Computed values

Task: estimate the DFT-LDA result for scrutinyite-type SnO$_{2}$(0 0 1) (10.5 Å thick film).
Answer: computed lowest direct band-gap energy E$_{dir}$ 0.638 eV
Experiment gives SnO2 (Pbcn) a band gap of 3.74 eV (film, optical transmission).

Q: What does DFT (PBEsol) give for the neutral Sr vacancy in SrSe (Fm-3m, No. 225) (calculated in a cell of 32 atoms) (remark: doubtful: the moment doesn't fit the electron count, so bands are partly filled on this k-mesh)?
A: The total magnetic moment per cell is 1.403 μB and the maximum site-projected spin moment is 0.072 μB.

Task: estimate the DFT (PBE) result for CuO(1 0 1) (P4$_{2}$/mmc, No. 131) (10.1 Å thick film) (remark: doubtful: it includes the strain energy of another functional's geometry).
Answer: surface formation energy 0.84 J/m²

Task: estimate the LAK result for the (0 0 1) facet of galena (PbS) (Fm-3m, No. 225) (11.8 Å thick film).
Answer: ionisation energy 4.64 eV
Experimentally, PbS (Fm-3m) has an ionisation energy of 5 eV (photoemission threshold).

Q: What does r²SCAN+D3(BJ)-ATM give for ordered Ti$_{0.5}$Zr$_{0.5}$C(1 1 0) (P4/mmm, No. 123) (20.5 Å thick film)?
A: The surface formation energy is 1.78 J/m².

Task: estimate the SevenNet-l3i5 (machine-learned potential) result for FeAsS(0 1 0) (P2$_{1}$/c, No. 14) (8.4 Å thick film).
Answer: surface formation energy 1.02 J/m²

Task: estimate the DFT (PBEsol) result for CoNi6 (C2/m).
Answer: density of states within about 0.2 eV of the Fermi energy 1.336 states/eV per atom, spin polarization near E$_{F}$ -76.05 % and maximum site-projected spin moment 1.711 μB

Task: estimate the DFT (PBE) result for CrMo$_{3}$N$_{4}$(10-10) (P-3m1, No. 164) (7.4 Å thick film) (remark: doubtful).
Answer: average nearest-neighbour interatomic distance 2.064 Å, slab thickness d between the centres of the outermost atoms 6.339 Å and minimum interatomic distance 1.929 Å

Q: What does r2SCAN meta-GGA give for a Nb-on-Hf substitution (site 2 of 2) in HfWO$_{4}$ (Pmmm, No. 47) (1-in-6 replacement) (remark: doubtful: the cells may differ in a second way, such as a distortion that only some of them made, so their differences needn't come from the stated change)?
A: The density of states within about 0.4 eV of the Fermi energy is 0.454 states/eV per atom.

Q: What does DFT-LDA give for rock-salt TiN (Fm-3m, No. 225)?
A: The density of states within about 0.4 eV of the Fermi energy is 0.392 states/eV per atom.

Q: What does PBE+D3(BJ) give for CuAgF$_{4}$ (P2$_{1}$/c, No. 14)?
A: The cell length a is 5.078 Å, the b is 5.453 Å, the cell parameter along the c axis is 5.729 Å, the volumetric mass density is 5.202 g/cc, the average nearest-neighbour interatomic distance is 1.915 Å and the conventional-cell β is 95.41 degrees.

Q: What does DFT (PBEsol) give for ordered Hf$_{0.5}$Ti$_{0.5}$O$_{2}$(0 0 1) (P2$_{1}$, No. 4) (5.0 Å thick film)?
A: The E$_{vac}$ − E$_{CBM}$ is 2.02 eV.

Task: estimate the vdW-DF2 result for Zr$_{2}$HfN$_{3}$(10-10) (P-3m1, No. 164) (8.4 Å thick film) (remark: doubtful: it includes the strain energy of another functional's geometry).
Answer: surface formation energy 2.22 J/m²

Q: What does PET-MAD-S 1.6 (machine-learned potential) give for ordered Hf$_{0.5}$Zr$_{0.5}$N(11-20) (P-6m2, No. 187) (4.7 Å thick film)?
A: The surface formation energy is 2.73 J/m².

Task: estimate the DFT (PBE) result for a C-on-N substitution in Sr$_{2}$NCl (R-3m, No. 166) ((0001)-oriented, in-plane biaxial strain of +1%, 1 of 7 sites doped).
Answer: total magnetic moment per cell 0.999 μB and maximum site-projected spin moment 0.311 μB

Task: estimate the DFT (PBEsol) result for rock-salt TiC(1 1 0) (Fm-3m, No. 225) (7.6 Å thick film).
Answer: workfunction 4.11 eV
When the (110) surface of TiC (Fm-3m) is measured, the work function is 3.7 eV ((110) face).